At the HSE12s+SOC level, cubic Te (311) [#221] (10.5 Å thick) shows a calculated E_gap of 0.0 eV. As measured, bulk Te (P3121) has a band gap of 0.34 eV (crystalline Te).

According to HSE, trigonal PbGeTeO6 (11-20) [#149] (7.7 Å thick) has a calculated E_gap of 4.0 eV.

According to HSE, the (10-10) surface of LaAg2Zn [R-3m] (7.9 Å film) has a calculated E_gap of 0.0 eV.

According to N12-SX, orthorhombic PtGeS (100) [#29] (11.7 Å thick) has a calculated E_gap of 0.5 eV.

At the HSE level, trigonal NiBiTe (11-20) [#156] (12.0 Å thick) shows a calculated E_gap of 0.0 eV.

According to HSE, tetragonal Zr2MoGe2 (101) [#127] (9.9 Å thick) has a calculated E_gap of 0.0 eV.

At the HSE level, tetragonal Ti2In5 [#127] shows a calculated E_gap of 0.0 eV. Experiment gives it a band gap of 0 eV (metallic, no gap).

According to HISS, ZrAu2Al2 [P4/nmm] has a calculated E_gap of 0.0 eV.

According to HSEsol, rhombohedral Pd (0001) [#166] (20.4 Å thick) has a calculated E_gap of 0.0 eV. In the lab, bulk Pd (phase not stated) shows a band gap of 0 eV (a metal, no gap).

At the HSE level, rhombohedral LaFeO3 (11-20) [#167] (10.9 Å thick) (remark: doubtful) shows a calculated E_gap of 1.2 eV.

At the MGGAC level, orthorhombic Sc2Co2Zn (100) [#71] (7.9 Å thick) shows a calculated E_gap of 0.0 eV.

According to PBE0, orthorhombic Sr2SnO4 [#64] has a calculated E_gap of 5.3 eV. As measured, it has an optical gap of 4.6 eV (roughly, at an unstated temperature, by optical absorption).

At the HSE level, the (100) surface of CoAg3Cu2 [C2/m] (4.1 Å film) shows a calculated E_gap of 0.0 eV.

According to r2SCAN+SOC, cubic HfRhPdSn (110) [#216] (4.6 Å thick) has a calculated E_gap of 0.0 eV.

At the GAM level, monoclinic Sc2InN3 [#15] shows a calculated E_gap of 1.2 eV.

According to GGA-PBEsol, tetragonal TaRu3Ge2 (110) [#123] (8.5 Å thick) has a calculated E_gap of 0.0 eV.

At the HSE level, orthorhombic BaMg5Pt2 (100) [#71] (10.8 Å thick) shows a calculated E_gap of 0.0 eV.

At the BEEF-vdW level, triclinic MnCrFe4Pt2Pd4 [#2] shows a calculated E_gap of 0.0 eV.

At the HSE level, tetragonal KGdTe4 [#125] shows a calculated E_gap of 0.5 eV.

At the HSE level, monoclinic Mn2Ni4Zn3 (001) [#12] (14.7 Å thick) shows a calculated E_gap of 0.0 eV.

According to HSE, a (100) film of IrCuZnGa (about 10 Å thick) has a calculated E_gap of 0.0 eV.

According to GGA-PBEsol, a (110) film of Sc3Ru2Co (about 9 Å thick ({110} on the underlying cubic axes), with Rh for the outermost Co) has a calculated E_gap of 0.0 eV.

At the r2SCAN+SOC level, tetragonal ZrTiNbSb [#139] shows a calculated E_gap of 0.0 eV.

At the r²SCAN level, monoclinic Ti6C3SO [#5] shows a calculated E_gap of 0.0 eV.

At the HSE12s+SOC level, tetragonal La2SbO2 (101) [#139] (11.5 Å thick) shows a calculated E_gap of 0.0 eV. Experimentally, La2SbO2 (anti-ThCr2Si2 type tetragonal, I4/mmm) has a band gap of 0.17 eV (film, optical absorption).

According to HSE, rhombohedral CdIn4P4Se [#160] has a calculated E_gap of 1.2 eV.

According to HSE, the (111) surface of L12 ZrPt3 [Pm-3m] (9.2 Å film) has a calculated E_gap of 0.0 eV.

At the HSE level, orthorhombic Ca2MgPd2 (010) [#71] (11.7 Å thick) shows a calculated E_gap of 0.0 eV.

According to r²SCAN, monoclinic Ir8Rh2Co (001) [#12] (5.8 Å thick) has a calculated E_gap of 0.0 eV.

According to PBEsol+D3, monoclinic Ga4AlN3P2 (100) [#5] (3.8 Å thick) has a calculated E_gap of 0.1 eV.

According to HSE, trigonal Co2PtNiCu4 (11-20) [#156] (6.4 Å thick) has a calculated E_gap of 0.0 eV.

At the HSE12s level, monoclinic Ti3TaS2Te5Se [#6] shows a calculated E_gap of 0.0 eV.